DFT results

a (11-21)-oriented ThRhSn surface (P-62m) was studied in PET-MAD, where its E$_{ads}$(N$_{2}$, molecular) (MLIP energies and geometries) equals -0.74 eV. Within r2SCAN+rVV10, YRh$_{5}$ (P6/mmm) is found to have an average volume per atom of 16 Å^3/atom. As measured, it has a volume of 16.38 Å³/atom (diffraction). Within r2SCAN meta-GGA, an interstitial H atom (H$_\text{i}$) in HoIrSi$_{3}$ (I4mm) (remark: 4f moments left out) is found to have a binding energy of a single interstitial H atom of -0.70 eV, a relaxation volume of one H interstitial of 4.5 Å^3 and a net cell magnetic moment change ΔM for one added H atom of 0.00 Bohr magnetons. ballistically displaced Tl in GaAs subjected to +1.5% strain was studied in DFT (PBEsol), where its Frenkel pair energy equals 4.73 eV and its relaxation volume of the pair equals -0.492 Å^3. Within r2SCAN meta-GGA, MnFeP2 (Pmn21) (remark: the magnetic order is undecided) is found to have a largest site-resolved magnetic moment of 2.34 Bohr magnetons, a saturation magnetisation μ_0M_s of 0.25 T, an absolute DOS spin polarization at E$_{F}$ of 88 % and an E(lowest non-FM order) − E(FM) of -39 meV per magnetic atom. a (001)-oriented La$_{2}$ThBi$_{3}$ surface (I4/mmm) was studied in r2SCAN+rVV10, where its surface energy σ equals 0.7 J m⁻². Within r2SCAN+rVV10, LaHfIr$_{2}$ (Cmcm) (non-spin-polarized) is found to have a mass per unit volume of 14.24 g/cm^3, an atomization energy per atom of 7.37 eV per atom and a total DOS at the Fermi energy of 0.53 per eV per atom. The (11-20) surface of DyCoSi3 (P-6m2) (no spin) was studied in r2SCAN meta-GGA, where its surface energy σ equals 1.6 J m⁻². Within r2SCAN meta-GGA, Pr2ScPt2 (Immm) is found to have a formation energy per atom of -1.0 eV per atom. Within DFT (PBE), CdI2-type ZrTe$_{2}$ is found to have a mass per unit volume of 5.96 g/cm^3, an energy above the convex hull of competing phases of -57 meV atom⁻¹, an atomization energy per atom of 4.57 eV per atom and a total DOS at the Fermi energy of 0.29 per eV per atom. Measurements on it find a density of 6.38 g/cm³ and a cohesive energy of 4.58 eV per atom (heats of formation). Within PBEsol, Si: the Si(001) surface with 3 O and 3 H added, structure 402d44 is found to have an energy relative to the starting structure of -0.30 eV. Within DD-RSH-CAM with spin-orbit coupling, KMg$_{2}$InCl$_{6}$ (P4/mmm) is found to have an offset of the lowest direct gap above the band gap calculated with DD-RSH-CAM of 0.00 eV. Within HSE06 hybrid DFT, BaTiO$_{3}$ (Cmcm) is found to have a calculated minimum direct band gap of 3.26 eV. In experiments on BaTiO3 (tetragonal, P4mm), the smallest direct gap is 3.05 eV (single crystal, 298 K, from k^2 extrapolation, optical absorption edge). fluorite-type BaBr$_{2}$ was studied in r2SCAN+U ΔSCF, scaled to measurement, where its lowest Eu²⁺ 4f–5d absorption energy equals 3.21 eV and its E$_{em}$(Eu²⁺, 5d→4f) equals 3.11 eV. Within HSE06 hybrid DFT, Li$_{5}$SiN$_{3}$ (C2/m) is found to have a calculated minimum direct band gap of 3.61 eV. SrAlH4Cl (P3m1) was studied in r2SCAN meta-GGA, where its net magnetization equals 0.0 μ_B/atom.